Calculations on the (010) MgCdZnSe3 surface (space group Imm2, orthorhombic) (4.2 Å slab) with PBEsol+D3 yield an IP of 5.98 eV.
With HSE06 hybrid DFT, we obtain for Fe5Co2Pt2Ni (space group P4mm, tetragonal) (remark: doubtful: it includes the strain energy of another functional's geometry) a formation enthalpy of -0.40 eV/atom.
Calculations on Sb_{Sn} in Pb4SnS4Se (space group C2, monoclinic) (substituted fraction x = 1/5) with r2SCAN meta-GGA yield a computed E_gap (HOMO-LUMO) of 0.000 eV.
Calculations on PbGeTeO6 (space group P312) with r2SCAN meta-GGA yield a directional harmonic mean hole mass ⟨1/m_h*⟩⁻¹ of 0.654 mₑ.
Calculations on CdZn2STeSe (space group Cm) with DFT (PBEsol) yield a mean atomic volume of 24.8 A^3/atom.
With DFT-LDA, we obtain for the (001) surface of CrAl8 (space group I4/mmm) (7.8 Å film) (remark: doubtful: it includes the strain energy of another functional's geometry) a surface energy per unit area of 1.39 J m⁻².
Calculations on V_{O}⁰ (3-fold site) in Ca2FeIrO6 (space group C2/m, monoclinic) (40-site supercell) with r2SCAN meta-GGA (remark: not the ground state; doubtful) yield a mean outward relaxation of the nearest neighbours around the defect of 0.045 angstrom and a maximum atomic displacement in the host lattice of 0.192 angstrom.
With r2SCAN meta-GGA, we obtain for Sc6InGaAl4N12 (space group Cm, monoclinic) a mean atomic volume of 12.9 A^3/atom.
With WC, we obtain for the (010) CaO2 surface (space group C2/c, monoclinic) (3.5 Å slab) an IP of 5.11 eV.
With optB86b-vdW, we obtain for Zr_{V} in VSiSb (space group P4/nmm, tetragonal) (substituted fraction x = 1/8) a mean density of states in a window of roughly ±0.4 eV centred on E_F of 0.348 states/eV per atom.
Calculations on GeI2 (space group P63mc) with HSEsol yield a computed energy band gap of 2.53 eV. Experiment gives GeI2 (P-3m1) a band gap of 2.59 eV (optical measurement).
With DFT (PBEsol), we obtain for a neutral Y vacancy (site 1 of 2) in LaY3As4 (space group Cmmm) (48-atom cell, from the pure elements) an E_form of 6.52 eV.